DFT-PBEsol gives W₂V₃C₅ (I-4m2, No. 119) a formation energy of 0.28 eV per atom.
DFT-PBE gives Ni₄AuCuSn₂ (Amm2, No. 38) (+0.5% uniaxial strain parallel to [100]) a density of states within about 0.2 eV of the Fermi level of 0.584 states/eV per atom.
rVV10 predicts that SnGeSbGaSe5 (P3m1) has a formation energy of -0.32 eV per atom.
PBE0 gives Cu₃VSeS₃ (R3m, No. 160) (+2.25% (0001) biaxial strain) a calculated smallest direct gap of 3.101 eV.
r2SCAN+rVV10 gives MgSn₃O₄ (Cm, No. 8) a mean electron effective mass of 0.43 electron masses.
AM05 predicts that NiAs-type PdSb has a density of states within about 0.2 eV of the Fermi level of 0.480 states/eV per atom and a mean Fermi velocity of 7.518 10⁵ m/s.
SevenNet-l3i5 (machine-learned potential) predicts that La₂FeAlO₆ (P4/mmm, No. 123) (remark: without LO-TO splitting) has a highest zone-center phonon frequency of 635 cm⁻¹.
MACE-MPA-0 (machine-learned potential) predicts that NiSiAs (F-43m, No. 216) (remark: without LO-TO splitting) has a highest zone-center phonon frequency of 221 cm⁻¹.
CHGNet 0.3.0 (machine-learned potential) predicts that AlTaO4 (Cmmm) has an energy relative to the C2/m structure of 33.04 meV/atom.
PET-MAD-S 1.6+D3(BJ) (machine-learned potential) predicts that cubic perovskite CsPbBr₃ (P = 2 GPa) has a volume of 38.0 Å³ per atom. In experiments on CsPbBr3 (Pm-3m) at ambient pressure, the volume is 40.45 Å³/atom (diffraction).
DFT-PBEsol gives TaC₂ (P6/mmm, No. 191) a density of states within about 0.2 eV of the Fermi level of 0.456 states/eV per atom and a mean Fermi velocity of 7.690 10⁵ m/s.
DFT-PBEsol gives Zn5S4Te (I-4m2) (+0.5% biaxial strain in the (001) plane) a volume of 20.9 Å³ per atom.